DFT results

[DFT (PBEsol)] CoGe4La2Pt3 (space group P-4m2), spin-paired calculation: unit-cell parameter a = 4.279 Å, lattice parameter c = 10.12 Å, crystal density = 10.87 g/cm^3, ⟨dNN⟩ = 2.643 Å
[rVV10] F4Xe (space group I4/m): bulk modulus K = 19 GPa
[r²SCAN+rVV10] wurtzite CdTe (space group P63mc): bulk modulus K = 42 GPa; vs experiment: CdTe (F-43m): bulk modulus 43.7 GPa
[r²SCAN+rVV10] SbI3 (space group C2/m), on the lattice of RuI3: computed smallest valence-to-conduction band gap at the same k-point = 1.567 eV; vs experiment: unstrained SbI3 (R-3): band gap 2.2 eV
[DFT (r2SCAN)] PbLa2Nb2O9 (space group I4/mmm), on the lattice of BaLa2Nb2O9: conduction-band effective mass = 0.48 m_0
[r²SCAN+SOC] 2H-NbSe2, +1.5% [1-100] uniaxial strain: DOS near EF (about ±0.2 eV) = 0.926 states/eV per atom
[rigid-ion Morse (force field)] GeNiO3 (space group R32), ordered R32 structure with 88% unlike-atom pairs (remark: not the ground state): transverse wave speed cT in a polycrystalline solid = 4.237 km/s, elastic Debye temperature θD = 663.2 K
[EAM (force field)] L12 Al3Ti: lowest q = 0 optical phonon frequency ν_opt (minus sign if imaginary) = 230.9 1/cm
[GAM] As4HgMgSn2 (space group I-4): lowest q = 0 optical phonon frequency ν_opt (minus sign if imaginary) = 40.08 1/cm
[HSEsol] SSe (space group P1), P = 6 GPa: computed band gap = 1.62 eV
[DFT (PBEsol)] Cs2S2Se (space group Cmc2_1), -1% [001] uniaxial strain: conduction-band effective mass = 0.57 m_0
[MACE-MPA-0 (machine-learned potential)] Ca3LaSe4 (space group Cmmm): atomic volume = 26.9 Å³ per atom
[DFT (r2SCAN)] MoP2Sb2W (space group Cm), biaxially strained by +2.4% in the (001) plane, cell otherwise fixed: ⟨dNN⟩ = 2.537 Å, minimum first-shell coordination distance d_min of W = 2.525 Å, distance from W to its farthest first-shell neighbor = 2.884 Å
[DFT (r2SCAN)] Ti3Co2Ni (space group C2/c): minimum first-shell coordination distance d_min of Ni = 2.416 Å, distance from Ni to its farthest first-shell neighbor = 2.951 Å
[DFT (PBEsol)] Ag2Rb2Se4Zr (space group C222), P = 4 GPa: harmonic average of the effective mass of holes over crystal directions = 0.740 m_0, median photon energy of the optical transitions = 4.677 eV
[WC] wurtzite BrLi (space group P6_3mc), P = 3 GPa: harmonic average of the effective mass of holes over crystal directions = 0.917 m_0
[DFT (PBEsol)] AgAu2Pb2Pd3 (space group Amm2): ΔEf = -0.09 eV atom⁻¹
[DFT (PBEsol)] AsMnRh (space group P-62m), parallel spin configuration: magnetization M = 1.06 μ_B/atom
[DFT (r2SCAN)] BaP2V (space group P4/nmm) (remark: doubtful): ΔEf = -0.97 eV atom⁻¹
[hybrid DFT (HSE06)] AsB2Ga4N4P (space group Cm): computed smallest valence-to-conduction band gap at the same k-point = 2.009 eV
[optB88-vdW] L12-ordered CoPt3: DOS near EF (about ±0.2 eV) = 1.474 states/eV per atom, mean magnitude of the group velocity on the Fermi surface = 2.874 10⁵ m/s, DOS spin polarization near EF = -47.14 %, G_VRH = 81.38 GPa, VRH Young's modulus = 217.6 GPa, elastic modulus C11 = 300.6 GPa; vs experiment: C11 297 GPa (L12 ordered (Cu3Au type), single crystal, 300 K, inelastic neutron scattering)
[MACE-MPA-0 (machine-learned potential)] Heusler Fe2GaTi, ε_biax = -1.5% in the (001) plane: energy relative to the unstrained structure = 4.270 meV/atom, mean in-plane normal stress in the tension-positive convention = -3.617 GPa
[DFT (PBEsol)] Cd2Fe3Sn (space group P4/mmm): atomic volume = 15.3 Å³ per atom
[LAK] HfPtSi (space group P-62m): ΔEf = -1.07 eV atom⁻¹